Calculated properties

BiSb<sub>3</sub>O<sub>6</sub> [Pc] | GGA-PBEsol | formation energy -1.32 eV per atom
MgSF [C2/m] | vdW-DF-cx (remark: doubtful: the gap is so narrow that the bands may be crossed or inverted) | calculated band gap 0.09 eV
hexagonal cadmium telluride, [0001] axis strained uniaxially by +0.5% | CHGNet 0.3.0 (machine-learned potential) (remark: without LO-TO splitting) | highest zone-center phonon frequency 104 cm⁻¹ [experiment: unstrained CdTe (F-43m): highest zone-centre phonon 141 cm⁻¹ (Raman scattering)]
AuSn<sub>2</sub>Sb [R-3m] | HSE06 hybrid DFT | calculated band gap 0.00 eV